KBrI<sub>2</sub> [No. 194] / DFT-LDA / volume per atom 52 Å³ per atom
Cr2Mn [Cmcm], -1.6% biaxial strain in the (010) plane / DFT (r2SCAN) / volume per atom 11 Å³ per atom
K<sub>2</sub>FrF<sub>3</sub> [No. 164], +1.2% uniaxial strain along [0001] / DFT (PBEsol) / volume per atom 22 Å³ per atom
CdBeO<sub>2</sub> [No. 122], at 3 GPa / CHGNet 0.3.0 (machine-learned potential) / volume per atom 11 Å³ per atom
Pb2CdSnTe4 [R3m] / DFT (r2SCAN) / volume per atom 32 Å³ per atom
Heusler GaCo<sub>2</sub>Fe, +0.8% biaxial strain in the (001) plane / hybrid DFT (HSE06) / volume per atom 12 Å³ per atom [expt.: unstrained GaCo2Fe (Fm-3m): volume = 11.80 Å³/atom (diffraction)]
Zr<sub>2</sub>Lu<sub>3</sub>YP<sub>6</sub> [No. 38], +0.75% biaxial strain in the (010) plane / hybrid DFT (HSE06) / volume per atom 20 Å³ per atom
SnNiO<sub>3</sub> [No. 148] / DFT (PBEsol) / volume per atom 11 Å³ per atom